[r2SCAN] B2NP (P-4m2, No. 115) (remark: without LO-TO splitting): highest zone-center phonon = 922 cm⁻¹
[LDA] FeIr2Al3 (P4/mmm): volume = 12.5 Å³ per atom
[HSE06] HgZnTe2 (I-42d, No. 122), P = 3 GPa (remark: without LO-TO splitting): highest zone-center phonon = 198 cm⁻¹
[AM05] V2Cu3Ir3 (P-6m2, No. 187): density of states within about 0.2 eV of the Fermi level = 0.708 states/eV per atom
[LAK] MnCuN (P4/nmm), at 12 GPa: magnetic moment = 1.14 μB per atom
[GFN1-xTB (tight binding)] cubic InN, +1.2% [111] uniaxial strain: volume = 17.5 Å³ per atom; vs observed: unstrained InN (P63mc): volume 15.39 Å³/atom (diffraction)
[rVV10] Cd2Hg2ZnS5 (I-4m2, No. 119), biaxially strained by -1% in the (001) plane: calculated band gap = 0.29 eV
[PBEsol] YMoN3 (Pmc2_1, No. 26): formation energy = -0.99 eV per atom
[r²SCAN+SOC] Mg3Hg2ZnS6 (P3m1, No. 156): calculated band gap = 1.02 eV
[PBEsol] Ba2Sr2Pd (P4/mmm): phonon-limited resistivity at 300 K = 37.3 μΩ cm
[PBEsol] B2 RuAl (Pm-3m), -1.2% uniaxial strain along [001]: phonon-limited resistivity at 300 K = 6.5 μΩ cm; vs observed: unstrained RuAl (Pm-3m): resistivity 14.3 μΩ cm (polycrystal, 300 K, van der Pauw)
[AM05] PtPdGe4 (P4/mmm): density of states within about 0.2 eV of the Fermi level = 0.389 states/eV per atom